DFT results

Crystal & Symmetry & System & Theory & Remark & Result & observed \\
\hline
cubic boron antimonide & F$\bar{4}$3m, No. 216 & gallium-on-boron substitution (GaB), 1 in 27 & HSE06@PBE & - & theoretical largest energy gap near the Fermi level 1.146 eV; theoretical gap between the highest occupied and lowest unoccupied levels 1.146 eV & - \\
HfSSe & P3m1 & neutral Se interstitial, under +1.5% of biaxial strain in the (0001) plane, 27-atom cell & r²SCAN & - & theoretical largest energy gap near the Fermi level 1.089 eV; theoretical gap between the highest occupied and lowest unoccupied levels 1.089 eV & - \\
wurtzite cadmium telluride & - & aluminum-on-cadmium substitution (AlCd), 25% Al & WC & - & theoretical largest energy gap near the Fermi level 0.265 eV; theoretical gap between the highest occupied and lowest unoccupied levels 0.000 eV & CdTe (wurtzite, P63mc): band gap = 1.53 eV (nanostructure, micro-photoluminescence) \\
cubic Sr$_2$NaO$_6$Cl & Fm$\bar{3}$m, No. 225 & neutral sodium vacancy defect (VNa), 40-atom cell & PBE & doubtful: the result may have an error that comes from the set-up or the analysis & theoretical largest energy gap near the Fermi level 1.433 eV & - \\
monoclinic ordered ZnS$_{0.6}$Te$_{0.4}$ & C2, No. 5 & neutral tellurium vacancy defect (VTe), 40-atom cell & AM05 & - & theoretical largest energy gap near the Fermi level 1.930 eV; theoretical gap between the highest occupied and lowest unoccupied levels 1.930 eV & - \\
zinc-blende ZnS & F$\bar{4}$3m, No. 216 & iodine-on-sulfur substitution (IS), 1 in 16 & PBEsol & - & theoretical largest energy gap near the Fermi level 1.899 eV; theoretical gap between the highest occupied and lowest unoccupied levels 0.000 eV & undoped ZnS (sphalerite, F-43m): band gap = 3.6 eV (at Γ) \\
tetragonal lithium hydride & I4/mmm, No. 139 & magnesium-on-lithium substitution (MgLi), under -1% of biaxial strain in the (001) plane, 1 in 27 & PBE+D3(BJ) & - & theoretical largest energy gap near the Fermi level 2.455 eV; theoretical gap between the highest occupied and lowest unoccupied levels 0.000 eV & - \\
orthorhombic bismuth sulfoiodide & Pnma, No. 62 & neutral iodine vacancy defect (VI), 24-atom cell & PBE & - & theoretical largest energy gap near the Fermi level 1.313 eV; theoretical gap between the highest occupied and lowest unoccupied levels 0.000 eV & undoped BiSI (Pnma): band gap = 1.5 eV (powder, room-temperature diffuse reflectance) \\